Ba$_3$Sr$_2$Fe$_3$O$_{10}$(O$_2$) in P4/mmm, #123; r2SCAN+U; heat of formation: -2.28 eV per atom
ZnMn$_3$O$_2$Cl$_4$ in C2, #5; r2SCAN+U+rVV10; net spin moment: 0.00 μB per atom
Mn$_2$CoZnC in P4/mmm, #123; DFT-r2SCAN; net spin moment: 1.57 μB per atom
NaAlSe2 in I4/mcm; r2SCAN+rVV10; ρ: 3.82 g/cm^3; E$_{hull}$ (compound itself excluded from the hull): 11 meV atom⁻¹; atomization energy per atom: 3.77 eV per atom
Cs$_2$TlGaH$_6$ in Fm$\bar{3}$m, #225; DFT-r2SCAN; net spin moment: 0.00 μB per atom
Hf$_5$CuSn$_3$ in P6$_3$/mcm, #193; DFT-PBEsol; net spin moment: 0.00 μB per atom
BaCa(CO3)2 in P21/m; DFT-PBE; cell volume per atom: 13.9 Å³/atom [experiment: volume = 13.32 Å³/atom (diffraction)]
BaNi$_2$F$_6$ in Fm$\bar{3}$m, #225; DFT-r2SCAN; heat of formation: -2.89 eV per atom
Cm$_2$Au$_2$In in P4/mbm, #127; DFT-r2SCAN; site magnetic moment (max.): 6.86 μB; net magnetization: 0.00 T; magnitude of the spin polarization at the Fermi level: 0.0 %; energy gain of the FM state over the most stable alternative spin configuration: -24 meV per magnetic atom
double perovskite Sr$_2$CrMoO$_6$ in Fm$\bar{3}$m, #225, transition: Curie; PBE force theorem, mean field; mean-field T$_C$ from force-theorem exchange parameters: 644 K
HgCdS$_2$ in P$\bar{4}$m2, #115; DFT-r2SCAN; ρ: 6.09 g/cm^3; atomization energy per atom: 2.37 eV per atom
NiFe$_4$S$_4$ in Cmcm, #63; r2SCAN+rVV10; cell volume per atom: 16.7 Å³/atom
PbHf$_2$O$_6$ in P4$_2$/mnm, #136; DFT-r2SCAN; cell volume per atom: 13.1 Å³/atom
UPt$_2$Sn in P6$_3$/mmc, #194; DFT-PBE; net spin moment: 0.00 μB per atom
full-Heusler Ni2HfSn in Fm-3m; DFT-PBE; net spin moment: 0.00 μB per atom
TlRu(SO$_4$)$_2$ in C2/m, #12; DFT-r2SCAN; ρ: 4.79 g/cm^3; E$_{hull}$ (compound itself excluded from the hull): 8 meV atom⁻¹; atomization energy per atom: 4.38 eV per atom
CrAt$_3$ in R$\bar{3}$, #148; HSE06+D3; cell volume per atom: 34.5 Å³/atom
Cr(SO$_4$)F in C2/c, #15; r2SCAN+U; site magnetic moment (max.): 2.39 μB; net magnetization: 0.00 T; energy gain of the FM state over the most stable alternative spin configuration: -3 meV per magnetic atom
Bi2SF4 in R-3m; r2SCAN+rVV10; net spin moment: 0.00 μB per atom
Pb$_2$PtI$_6$ in P2$_1$/c, #14, no spin; r2SCAN+rVV10; cell volume per atom: 36.0 Å³/atom
LiNdS2 in Pmma; DFT-r2SCAN; cell volume per atom: 22.9 Å³/atom
EuMg2Pd in Cmcm; DFT-r2SCAN; G: 22.8 GPa; Young's modulus (Y): 59 GPa
NaTl$_2$InF$_6$ in Fm$\bar{3}$m, #225; DFT-r2SCAN; bulk modulus B$_0$: 48 GPa
Cs$_2$CN$_2$ in P$\bar{3}$m1, #164, no spin; DFT-r2SCAN; calculated direct gap E$_g$^dir: 2.48 eV